First-principles data

## PdSeS in P-3m1, No. 164
r²SCAN+rVV10 results
calculated band gap: 0.00 eV
experiment: PdSeS (alloy, Pbca): band gap 0.65 eV

## GaLiGe2N4 in I-4, No. 82
HSE06 results
calculated band gap: 3.85 eV

## MgTlF3 in Pm-3m, No. 221
HSE06 results
calculated band gap: 5.21 eV

## AgYTe2 in P-421m, No. 113
HSE06 results
calculated band gap: 1.45 eV

## TiSr2GeO6 in Fm-3m, No. 225
HSE06 results
calculated band gap: 4.40 eV

## Al3LaP4 in Ama2, No. 40
HSE06 results
calculated band gap: 0.88 eV

## Ta4AgLaO12 in Amm2, No. 38
HSE06 results
calculated band gap: 3.34 eV

## zircon-type LaPO4
HSE06 results
calculated band gap: 7.29 eV
experiment: LaPO4 (P21/c): optical gap 8.0 eV (host exciton creation energy near 10 K)

## Ta2Zr2Ca3O12 in R3, No. 146
HSE06 results
calculated band gap: 5.04 eV

## OsSi in Pm-3m, No. 221
r2SCAN results
calculated band gap: 0.00 eV
experiment: OsSi (cubic FeSi type, P213): band gap 0.34 eV (300 K)

## SnPaN3 in R3c, No. 161
HSE06 results
calculated band gap: 3.16 eV

## InCd2LiTe4 in I-42m, No. 121
DD-r²SCANH with spin-orbit coupling results
calculated band gap: 2.07 eV

## Rb7Au3W2O8 in P-3m1
HSE06 results
calculated band gap: 1.97 eV

## Ge2P2S6 in Pc, No. 7, start: r²SCAN
GW (G0W0@r²SCAN) results
calculated band gap: 3.28 eV

## PdNa2Cl4 in C2/m, No. 12
r²SCAN+rVV10 results
calculated band gap: 1.33 eV

## AuCuI2 in Cccm, No. 66
HSE06 results
calculated band gap: 2.27 eV

## HgSr2As2 in Cmc21, No. 36
HSE06 results
calculated band gap: 0.70 eV

## BaLa2BeO5 in I4/mcm
r2SCAN results
calculated band gap: 4.00 eV

## Sr2NF in R-3m, No. 166
G0W0 with spin-orbit coupling results
calculated band gap: 2.89 eV

## WCsAsO6 in P3, No. 143
DD-r²SCANH with spin-orbit coupling results
calculated band gap: 4.70 eV

## BiSiBr5 in P21/m, No. 11
r²SCAN+D4 results
calculated band gap: 2.44 eV

## CuLuPbSe3 in Cmcm, No. 63
DD-r²SCANH with spin-orbit coupling results
calculated band gap: 1.46 eV

## ZnOHF in Pnma, No. 62
HSE06 results
calculated band gap: 4.87 eV
experiment: ZnOHF (Pna21): optical gap 3.6 eV (298 K, direct transition assumed, UV-Vis Tauc plot)

## GeCl4 in I-43m, No. 217
HSE06 results
calculated band gap: 5.65 eV

## TaHoCa2O6 in P21/c, No. 14
HSE06 results
remark: 4f levels left out
calculated band gap: 5.70 eV

## NaBF4 in I-42m
DD-r²SCANH results
calculated band gap: 15.28 eV

## Re2BaO8 in R-3, No. 148
HSE06 results
calculated band gap: 5.71 eV

## NiSiS in Pca21
HSE06 results
calculated band gap: 0.82 eV

## B2SeS in R3m, No. 160
r2SCAN results
calculated band gap: 2.44 eV

## CuScS2 in P3m1
r²SCAN+rVV10 results
calculated band gap: 1.05 eV
experiment: band gap 1.8 eV (optical absorption)

## MoCaSrBaO6 in F-43m, No. 216
HSE06 results
calculated band gap: 3.52 eV

## Cu3Se2S in P-6m2, No. 187
r2SCAN results
calculated band gap: 0.00 eV